Computed values

SevenNet-l3i5 (machine-learned potential) gives Pt4Ge3Si3 (P-6m2) a mean atomic volume of 17 Å^3/atom.
DFT-r2SCAN gives Se3W (P6/mmm) a mean atomic volume of 32 Å^3/atom.
DFT (LDA) predicts that Al2CNTi4 (P-3m1) has a mean atomic volume of 13 Å^3/atom.
DFT-PBEsol gives KLaTi2O6 (P4/mmm) a mean atomic volume of 12 Å^3/atom.
In the lab, unstrained Sb (R-3m) shows a volume of 30.14 Å³/atom (diffraction). DFT (LDA) gives rhombohedral Sb (R-3m) (biaxially strained by +2.25% in the (0001) plane) a mean atomic volume of 29 Å^3/atom.
WC predicts that KBMo2O8 (P-3m1) (at 1.5 GPa) has a mean atomic volume of 14 Å^3/atom.
PBE+U predicts that Li3CoP2O8 (P21/m) has a mean atomic volume of 10 Å^3/atom.
DFT-PBEsol gives Co2Mn2N (Cmmm) (under uniaxial strain of +1% in the [100] direction) a mean atomic volume of 10 Å^3/atom.
Experiment gives unstrained KLuS2 (R-3m) a volume of 24.61 Å³/atom (301 K, diffraction). DFT-r2SCAN gives KLuS2 (R-3m) (+3% biaxial strain in the (10-10) plane) a mean atomic volume of 26 Å^3/atom.
DFT-PBE gives ordered AlP0.25As0.75 (Amm2) a mean atomic volume of 23 Å^3/atom.
DFT-PBEsol predicts that In3P2As (Imm2) has a mean atomic volume of 26 Å^3/atom.
PBE+D3(BJ) gives ScSbSeTe2 (P21/m) (-1.5% biaxial strain in the (001) plane) a mean atomic volume of 28 Å^3/atom.